First-principles data

| Crystal | Symmetry | Case | Method | Remark | Result | observed |
|---|---|---|---|---|---|---|
| BiNbTe4(110) | Imma | 8.5 Å film | PBEsol | - | electron work function 4.95 eV | - |
| SiGeC14 | Imm2 | - | PBE | - | effective mass of electrons 0.64 m_0 | - |
| Ge$_2$Si (11-20) surface | P3m1, no. 156 | H-terminated 7.9 Å slab | PBE | - | valence band maximum below the vacuum level 4.52 eV | - |
| Hf2SSeTe2 | Cm, no. 8 | neutral interstitial tellurium, 36-atom cell | PBE+D3(BJ) | - | largest atomic shift in the host crystal 1.351 Å | - |
| InBi | F-43m | (110) surface, 11.9 Å film | PBE | doubtful | DOS within ~0.2 eV of E$_F$ 0.037 states/eV per atom | - |
| HfZr2VSe8 | C2/m | sheet, 2 layers | PBE+D3(BJ) | - | electron work function 5.47 eV | - |
| barium nickel sulfide (BaNiS$_2$) | P4/nmm, no. 129 | - | PBEsol | - | formation energy from the elements -1.30 eV per atom | - |
| AuGaSTe | R3m, no. 160 | - | WC | - | DOS within ~0.2 eV of E$_F$ 0.133 states/eV per atom | - |
| indium gallium aluminum arsenide (InGaAlAs$_3$) | - | (100) slab, film thickness ca. 8 Å, Miller indices {100} in the underlying tetragonal lattice, Sb substitution at the outermost As positions | LDA | - | computed lowest direct bandgap 0.524 eV | - |
| HgSbS$_2$Cl | Pnma, no. 62 | - | PBEsol+D3 | - | computed E$_{gap}$ 0.91 eV | - |
| Fe (111) surface | Fm-3m, no. 225 | d$_{slab}$ = 5.9 Å | PBEsol | doubtful | electron work function 5.30 eV | Fe (bcc, Im-3m): work function = 4.81 eV (single crystal, (111) face, photoemission) |
| intermetallic Sc$_3$Cd (0001) surface | P6$_3$/mmc, no. 194 | d$_{slab}$ = 15.6 Å | PBEsol | - | DOS within ~0.2 eV of E$_F$ 1.712 states/eV per atom | - |
| Mo | - | (111) slab, ~8 Å thick, outermost Mo replaced by Nb | vdW-DF2 | - | DOS within ~0.2 eV of E$_F$ 0.834 states/eV per atom | - |
| Al6P3SbAs2 | Pm | - | PET-MAD-S 1.6 (machine-learned potential) | - | longitudinal wave speed c$_L$ in a polycrystal 6.179 km s⁻¹; transverse sound velocity v$_t$ of the polycrystalline aggregate 3.549 km s⁻¹; Debye temperature (elastic) 414.7 K | - |
| strontium iron oxide (SrFe$_2$O$_3$) | Cmmm, no. 65 | (100) surface, d$_{slab}$ = 7.7 Å | PBEsol | - | electron work function 3.06 eV | - |
| gallium aluminum antimonide (GaAlSb$_2$) | Pmc2$_1$, no. 26 | (010) surface, d$_{slab}$ = 7.5 Å | r2SCAN | - | electron affinity 3.95 eV | - |
| ZrSnS4 | P2/m | sheet, 2 layers | HSE03 | - | computed lowest direct bandgap 1.581 eV | - |
| iron molybdenum silicide (FeMoSi$_2$) | P2$_1$, no. 4 | (100) surface, d$_{slab}$ = 14.0 Å | PBEsol | - | magnetization M 0.20 μ_B/atom | - |
| W2Mo2STe7 | Pm | sheet, 2 layers | PBE+rVV10L | - | computed E$_{gap}$ 0.00 eV | - |
| potassium barium strontium antimonide (K$_5$BaSrSb$_3$) | I-4m2, no. 119 | - | HSE06@PBE | - | computed E$_{gap}$ 1.13 eV | - |
| Ba$_2$GeSi | - | (010) slab, slab thickness of about 8 Å, indexed in the ordered cell, Si atoms nearest the surface replaced with Pb | r2SCAN | - | computed E$_{gap}$ 0.00 eV | - |
| molybdenum nickel silicide (MoNiSi) | F-43m, no. 216 | Ga at the Si position, 25% Ga doping | PBEsol | - | DOS within ~0.4 eV of E$_F$ 1.088 states/eV per atom; spin polarization around the Fermi energy 21.65 %; net magnetic moment of the simulation cell (spin only) 5.115 Bohr magnetons; maximum local spin moment 0.948 Bohr magnetons | - |
| ilmenite-type NiTiO$_3$ | - | - | r²SCAN0 | - | magnetization M 0.40 μ_B/atom | saturation moment per atom = 0.446 μB (in a saturating field, 1.5 K, pulsed-field magnetisation) |
| Cd$_2$Hg$_2$S$_3$Se (11-20) surface | P3m1, no. 156 | d$_{slab}$ = 10.7 Å | HSE06 | - | valence band maximum below the vacuum level 6.18 eV | - |